Calculated properties

We ran CHGNet 0.3.0 (machine-learned potential) on ε-FeSi-type NiSi(001) surface (6.8-Å-thick slab) and found that its surface energy per unit area is 0.6 J m-2.
When monoclinic Ge<sub>2</sub>Si<sub>3</sub>(110) surface [#12] (d<sub>slab</sub> = 7.7 Å, hydrogen termination) is calculated with HSE06, the calculated E<sub>g</sub>^dir is 2.351 eV.
We ran rVV10 on a neutral Pb vacancy defect (Vac<sub>Pb</sub>) in tetragonal PbSnO<sub>2</sub> (lead tin oxide) [#119] (32-atom cell, chemical potentials of the pure elements) and found that its formation energy E<sub>f</sub> is 2.7 eV.
We ran PBEsol on a (001)-cut slab of PbSe (lead selenide) (about 9 Å thick, with strontium in place of the outermost lead) and found that its average nearest-neighbor distance is 3.041 Å, its thickness t measured between outermost atomic centres is 6.237 Å and its distance from a substituted site to the nearest host atom in the film is 2.995 Å.
We ran PBEsol on the (110) facet of cubic MoC (molybdenum carbide) [#216] (9.9-Å-thick slab) and found that its DOS near E<sub>F</sub> (about ±0.2 eV) is 0.599 states/eV per atom.
When a sheet of MgSnI4Br2 is calculated with PBE, the VBM depth below vacuum is 6.6 eV.
We ran HSE06@PBE on orthorhombic Ag<sub>5</sub>Cl<sub>3</sub>IBr [#44] and found that its calculated E<sub>g</sub> is 1.9 eV.
We ran revPBE on monoclinic Sc<sub>3</sub>Li<sub>2</sub>NaN<sub>3</sub>Cl<sub>3</sub> [#8] (remark: doubtful) and found that its m<sub>h</sub>* (harmonic average over directions) is 4.913 m_e.
We ran Stillinger-Weber (force field) on rhombohedral Cd<sub>3</sub>HgZn<sub>4</sub>Se<sub>8</sub> (cadmium mercury zinc selenide) [#160] and found that its Debye temperature Θ<sub>D</sub> from the average sound velocity is 247.4 K.
When orthorhombic Ti<sub>3</sub>CN<sub>2</sub> [#71] is calculated with r²SCAN, the DOS near E<sub>F</sub> (about ±0.4 eV) is 0.333 states/eV per atom.
When a 2D slab of MoWS<sub>2</sub>Te<sub>2</sub> is calculated with HSE06@PBE (remark: doubtful), the VBM depth below vacuum is 6.0 eV.
We ran HSE06@PBE on a 2D slab of monoclinic MoWS<sub>2</sub>Se<sub>2</sub> [#6] (2-layer stack) and found that its calculated E<sub>g</sub> is 1.7 eV. Measurements on MoWS2Se2 (alloy, P63/mmc) find an optical gap of 1.74 eV (nanostructure, UV-Vis absorbance).
We ran SevenNet-0 (machine-learned potential) on trigonal Al<sub>3</sub>Ga<sub>5</sub>N<sub>3</sub>As<sub>5</sub> [#156] and found that its E<sub>form</sub> is -0.3 eV/atom.
We ran HSEsol on monoclinic NaReO<sub>4</sub> (sodium rhenium oxide) [#15] and found that its calculated largest E<sub>g</sub> near the Fermi energy is 4.852 eV and its calculated energy of the lowest unoccupied state relative to the highest occupied state is 4.852 eV.
When Heusler AlAu<sub>2</sub>Mn is calculated with RPBE, the net magnetization is 1.0 Bohr magnetons per atom. In experiments on it, the saturation moment per atom is 1.05 μB (L21, spontaneous magnetisation at 4.2 or 5 K).
We ran r²SCAN on a 2D slab of In<sub>2</sub>TeSe (remark: doubtful) and found that its E<sub>vac</sub> − E<sub>CBM</sub> is 4.1 eV.
We ran HSE06@PBE on a 2D slab of triclinic Mo<sub>3</sub>Se<sub>2</sub>S<sub>4</sub> [#1] (1 monolayer) and found that its VBM depth below vacuum is 5.8 eV.
When rhombohedral ZnSiN<sub>2</sub>(11-20) surface [#160] (6.2-Å-thick slab) is calculated with PET-MAD-S 1.6 (machine-learned potential), the surface energy per unit area is 1.3 J m-2.
We ran r²SCAN on the (11-20) surface of TiClF [P63/mmc] (4.0 Å film) and found that its DOS near E<sub>F</sub> (about ±0.2 eV) is 0.394 states/eV per atom, its spin polarisation near the Fermi level is 99.98 % and its maximum site-projected spin moment is 1.577 Bohr magnetons.
When a neutral Cd vacancy in spinel CdGa2O4 [Fd-3m] (28-atom cell) is calculated with PBEsol, the net spin magnetic moment per cell is 1.999 Bohr magnetons and the maximum site-projected spin moment is 0.376 Bohr magnetons.
We ran LDA on Sb replacing Se (Sb<sub>Se</sub>) (site 6 of 6) in trigonal MoW<sub>3</sub>S<sub>2</sub>Se<sub>6</sub> [#156] (with 5.56% antimony) (remark: doubtful) and found that its net spin magnetic moment per cell is 0.097 Bohr magnetons and its maximum site-projected spin moment is 0.014 Bohr magnetons.
When the (010) facet of orthorhombic RuNiGe<sub>2</sub> (ruthenium nickel germanide) [#26] (18.5-Å-thick slab) is calculated with PBEsol (remark: doubtful), the DOS near E<sub>F</sub> (about ±0.2 eV) is 0.406 states/eV per atom.
When orthorhombic Ba<sub>2</sub>Si<sub>3</sub>Ge(010) surface [#44] (9.4-Å-thick slab) is calculated with PBE+D3, the vacuum work function is 2.8 eV.
We ran PBE+D3(BJ) on monoclinic ZrHf<sub>3</sub>SSe<sub>7</sub> [#8] and found that its lattice constant a is 12.09 Å, its unit cell dimension b is 7.411 Å, its unit-cell edge length c is 8.816 Å, its mass density is 6.997 g/cc, its average nearest-neighbor distance is 2.624 Å and its angle β between the conventional lattice vectors a and c is 133.3 deg.